Sc2O3 [R3m] by PBEsol → atomic volume 12.1 Å³ per atom [measured: Sc2O3 (Ia-3): volume 11.96 Å³/atom (diffraction)]